Computed values

LDA predicts that the (110) surface of ScInN2 (P4/mmm) (6.8 Å film) (remark: doubtful: it includes the strain energy of another functional's geometry) has a surface energy σ of 1.28 J/m².
PBE gives a (100) slab of HfNbO4 (Pmmn) (5.4 Å slab) a mean nearest-neighbour (NN) spacing of 2.039 angstrom, a distance between the top and bottom atomic planes of the slab of 3.742 angstrom and a min. internuclear distance of 1.928 angstrom.
HSE06 gives a (010) slab of In2Al2N3P (Cm) (8.8 Å slab) an EA of 4.05 eV.
PW91 gives a two-dimensional (2D) nanosheet of MoSeS (P-3m1) (1-layer-thick film) (remark: doubtful) an EA of 3.55 eV.
r2SCAN predicts that niobium-site tungsten (WNb) in TaNbC2 (P-6m2) (1 in every 8 substituted) has a substitution energy of 1.36 eV.
r2SCAN+D4 predicts that the (110) surface of MgO (F-43m) (4.9 Å film) has an ionisation energy of 5.46 eV. Measurements on MgO (Fm-3m) find an ionisation energy of 6.7 eV (MIES).
PBE predicts that the (0001) surface of beta-Si3N4 (P63/m) (4.4 Å film) has an EA of 4.55 eV. Measurements on Si3N4 (amorphous) find an electron affinity of 2.1 eV.
PBEsol gives a neutral aluminum vacancy defect (VAl) (site 1 of 2) in GaAl2N3 (P3m1) (supercell size: 24 atoms) a mean outward NN displacement Δr around the defect of 0.227 angstrom and a maximum atomic displacement in the host lattice of 0.234 angstrom.
r2SCAN+D3(BJ) predicts that a two-dimensional (2D) nanosheet of CdCl2 (R-3m) (3L) has an ionisation energy of 8.33 eV.
PET-MAD-S 1.6 (machine-learned potential) gives Ta3Zr3Sn2 (Pmm2) an isotropic shear modulus μ (Hill approximation) of 46.11 GPa, an aggregate Young's modulus Y (VRH) of 123.1 GPa and a Γ-point frequency of the computational cell's topmost phonon branch of 217.5 cm-1.
EAM (force field) gives a (100) slab of TaWMo (Fmm2) (4.8 Å slab) a surface energy σ of 2.62 J/m².
revPBE gives a neutral oxygen interstitial defect (O(i)) in SnGe (R-3m) (supercell of 28 atoms, under tin-rich conditions) (remark: doubtful: it includes the strain energy of another functional's geometry) a defect formation energy of -0.96 eV.
PBEsol gives a two-dimensional (2D) nanosheet of HfSSe an EA of 5.03 eV.
optB88-vdW gives a (001) slab of CoNiGeSi (P2_1/m) (11.9 Å slab) an electronic density of states near the Fermi level (within about 0.2 eV) of 0.626 states/eV per atom.
r2SCAN predicts that a (100) slab of Cu3Ti-type Cu3Sn (6.4 Å slab) has an electronic density of states near the Fermi level (within about 0.2 eV) of 0.374 states/eV per atom.
PBEsol predicts that a (010) slab of In2AlN3 (Imm2) (10.2 Å slab) has an EA of 4.48 eV.
SevenNet-l3i5 (machine-learned potential) predicts that Ti2ZrSnO8 (I-4) has an E_f of -2.68 eV atom⁻¹.
PBE+D4 gives the (010) surface of Bi3SbS2Te4 (Cm) (8.4 Å film) an ionisation energy of 4.57 eV.
SevenNet-0+D3(BJ) (machine-learned potential) predicts that InTe (R3m) has an atomic volume of 35.4 A^3/atom. As measured, InTe (Fm-3m) has a volume of 29.22 Å³/atom (diffraction).
PBEsol gives a (11-20) slab of MgCdTe2 (R3m) (7.0 Å slab) an ionisation energy of 5.46 eV.
PBE+D3(BJ) gives ZrSn2Se6 (C2/m) a cell length a of 19.99 angstrom, a b-axis length of 3.802 angstrom, a cell parameter along the c axis of 6.007 angstrom, a mass density of 5.839 g/cm3, a mean nearest-neighbour (NN) spacing of 2.705 angstrom and a ∠(a, c) of the conventional cell of 91.87 deg.
PBE predicts that Ga4AsP3 (P-43m) has a cell length a of 5.565 angstrom.
r2SCAN gives WTaO4 (P-42_1m) a cell length a of 4.921 angstrom and a cell parameter along the c axis of 5.675 angstrom.
RPBE gives a (10-10) slab of dhcp Pd (4.7 Å slab) (remark: doubtful: it includes the strain energy of another functional's geometry) a surface energy σ of 1.13 J/m². Experiment gives Pd (fcc, Fm-3m) a mean surface energy of 2.1 J/m².
PBEsol+D3 gives a sheet of monoclinic InSe (C2/m) (1 layer) an ionisation energy of 5.47 eV.
PBE predicts that selenium-site phosphorus (PSe) in a sheet of WSe2 (1 in every 24 substituted) (remark: doubtful: the k-mesh, or the interpolation on it, may be too coarse) has a work function of 5.11 eV.
vdW-DF-cx predicts that theta-Al2Cu (I4/mcm) (remark: doubtful: it includes the strain energy of another functional's geometry) has an E_f of -0.14 eV atom⁻¹. Experimentally, it has a formation enthalpy of -9.75 kcal/mol (298 K).
PBEsol gives the (010) surface of PdSeS (P21/c) (5.7 Å film) a surface energy σ of 0.42 J/m².
PET-MAD-S 1.6 (machine-learned potential) predicts that a (11-20) slab of AgAl (R-3m) (10.2 Å slab) has a surface energy σ of 1.07 J/m².
PBEsol gives a neutral Se vacancy (site 2 of 4) in GeSb2Se4 (R3m) (28-atom cell, from the pure elements) (remark: doubtful: it includes the strain energy of another functional's geometry) a defect formation energy of 1.66 eV.
LDA predicts that MoSiC2 (P6_3mc) has an electronic density of states near the Fermi level (within about 0.4 eV) of 0.511 states/eV per atom.
MACE-MPA-0+D3(BJ) (machine-learned potential) predicts that NaSbO2 (C2/c) has an atomic volume of 15.1 A^3/atom.